With r2SCAN+U, we obtain for Mn1 O4 V1 in I4$_1$md a FM stabilisation energy against the most favourable competing order of 21 meV per magnetic atom. With r2SCAN, we obtain for PtAu7In2 in C2/m (no spin) a D$_{calc}$ of 16.71 g/cm³, an E$_{coh}$ of 3.59 eV/atom and a D(E$_F$) of 0.258 per eV per atom. With HSEsol, we obtain for Cl25 K4 La7 in Pm a magnetic moment per atom of 0.00 Bohr magnetons per atom. Calculations on As2 Co1 Fe1 K1 in P2$_1$/m with r2SCAN yield a heat of formation of -0.37 eV/atom. Calculations on Al1 N2 Ta1 in P6$_3$/mmc with r2SCAN yield a heat of formation of -1.38 eV/atom. With r2SCAN, we obtain for Mn2 S1 Se1 in P4/nmm a calculated band gap E$_g$ of 1.70 eV. Calculations on TiZn in P4/mmm with r2SCAN yield a largest atomic magnetic moment of 0.74 μB, a volume magnetization μ$_{0M}$ of 0.00 T, a magnitude of the spin polarisation P at the Fermi energy of 0.0 % and a FM stabilisation energy against the most favourable competing order of -4.9 meV per magnetic atom. With a fit to the RPA's screening (on r2SCAN's bands), we obtain for Ba1 Li1 Sb1 in P6$_3$/mmc an inverse screening radius of 1.11 Å⁻¹. With PBE, we obtain for NiAs-type PtSb a volume per atom of 21.5 Å³/atom. Measurements on it find a volume of 20.20 Å³/atom (diffraction). Calculations on Au2 Cl4 Pt1 in C2/m with r2SCAN+rVV10 yield a D$_{calc}$ of 7.41 g/cm³, an E$_{compound}$ − E$_{competing}$ phases of 53 meV atom⁻¹ and an E$_{coh}$ of 3.12 eV/atom. With HSE06, we obtain for B1 Mo1 S3 in P$\bar{3}$m1 a calculated band gap E$_g$ of 1.65 eV. With HSE06, we obtain for BiSbTeSe2 in R3m a calculated direct gap E$_g$^dir of 0.77 eV. In experiments on BiSbTeSe2 (alloy, R-3m), the band gap is 0.16 eV (300 K, onset of infrared transmittance). Calculations on N2 Ni1 W1 in P6$_3$/mmc with r2SCAN yield a largest atomic magnetic moment of 1.51 μB, a volume magnetization μ$_{0M}$ of 0.00 T, a magnitude of the spin polarisation P at the Fermi energy of 0.0 % and a FM stabilisation energy against the most favourable competing order of -32 meV per magnetic atom. Calculations on Au3 Rb3 Sb2 in R$\bar{3}$m with HSEsol yield a magnetic moment per atom of 0.00 Bohr magnetons per atom. Calculations on Cs1 Mo3 S3 in P6$_3$/m with r2SCAN+rVV10 yield a bulk modulus B of 40 GPa, a modulus of rigidity (G) of 21 GPa and a tensile modulus of 54 GPa. Calculations on CdNi2F9 in P1 with r2SCAN+U yield a volume per atom of 11.8 Å³/atom.